Compound, Space group, Case, Theory, Result, experimental value
LiNbO3-type lithium tantalate, -, "biaxial ε_∥ = +1.2%, (0001) plane", DFT-PBEsol, a 5.201 angstrom; c 13.67 angstrom; mass density 7.336 g cm⁻³; mean nearest-neighbor separation 1.951 angstrom; minimum first-shell distance around Li 2.077 angstrom; distance from Li to its farthest first-shell neighbor 2.295 angstrom, "unstrained LiTaO3 (R3c): density = 7.454 g/cm³; unstrained LiTaO3 (ferroelectric R3c): a = 5.152, c = 13.777 Å (300 K, hexagonal setting, powder XRD)"
HfNb, R-3m, -, DFT-PBE, a 3.078 angstrom; c 14.91 angstrom; mass density 11.05 g cm⁻³; mean nearest-neighbor separation 3.055 angstrom; closest interatomic contact involving niobium 3.055 angstrom, -
BaSrTi2O6 (BST50), Amm2, -, DFT-PBEsol, a 7.838 angstrom; cell parameter along the b axis 5.579 angstrom; c 5.592 angstrom; mass density 5.660 g cm⁻³; mean nearest-neighbor separation 2.062 angstrom, -
GeSi3O8, P2/m, uniaxial strain ∥ [100]: -1.6%, DFT-PBEsol, a 4.179 angstrom; cell parameter along the b axis 2.740 angstrom; c 8.579 angstrom; mass density 4.816 g cm⁻³; mean nearest-neighbor separation 1.791 angstrom; minimum first-shell distance around Ge 1.843 angstrom, -
InGa3Te2Se2, P3m1, -1.5% biaxial strain in the (0001) plane, PBE+D3(BJ), a 3.933 angstrom; c 16.51 angstrom; mass density 5.535 g cm⁻³; mean nearest-neighbor separation 2.573 angstrom; minimum first-shell distance around Ga 2.453 angstrom; distance from Ga to its farthest first-shell neighbor 2.642 angstrom, -
Li4GeO4 (lithium orthogermanate), Cmcm, -, DFT-PBEsol, a 7.782 angstrom; cell parameter along the b axis 7.328 angstrom; c 6.045 angstrom; mass density 3.167 g cm⁻³; mean nearest-neighbor separation 1.845 angstrom, "a = 7.772 Å (polycrystal, powder X-ray Rietveld refinement, on the paper's own axes)"
MoNbN2, P-6m2, -1.6% uniaxial strain along [0001], DFT-PBE, a 2.968 angstrom; c 5.414 angstrom; mass density 8.721 g cm⁻³; mean nearest-neighbor separation 2.176 angstrom; minimum first-shell distance around Mo 2.169 angstrom; distance from Mo to its farthest first-shell neighbor 2.169 angstrom, -
NaMnNbO4, P4322, -, PBE+U, a 6.491 angstrom; c 8.754 angstrom, -
Y2PF3, Cmmm, -, DFT-r2SCAN, a 7.935 angstrom; cell parameter along the b axis 8.612 angstrom; c 4.193 angstrom; mass density 3.080 g cm⁻³; mean nearest-neighbor separation 2.265 angstrom; minimum first-shell distance around F 2.163 angstrom, -
SnGeTe2, P4/mmm, +1% biaxial strain in the (001) plane, DFT-r2SCAN, a 4.415 angstrom; c 6.179 angstrom; mass density 6.155 g cm⁻³; mean nearest-neighbor separation 3.090 angstrom; minimum first-shell distance around Te 3.090 angstrom; distance from Te to its farthest first-shell neighbor 3.122 angstrom, -
Ga2S3 (gallium sesquisulfide), P6_1, pressurized to 2 GPa, DFT (LDA), a 6.269 angstrom; c 17.16 angstrom; mass density 4.020 g cm⁻³; mean nearest-neighbor separation 2.240 angstrom; mean first-shell distance ⟨R⟩ for the Ga site 2.328 angstrom, "Ga2S3 (P61) at ambient pressure: a = 6.385, c = 18.04 Å (diffraction structure determination); Ga2S3 (monoclinic, Cc) at ambient pressure: density = 3.7 g/cm³ (298 K)"
titanium rhenium telluride TiReTe4, P-6m2, pressurized to 4 GPa, rev-vdW-DF2, a 3.610 angstrom; c 12.95 angstrom; mass density 8.458 g cm⁻³; mean nearest-neighbor separation 2.722 angstrom; average Ti-site bond length (6 nearest neighbors) 2.742 angstrom, -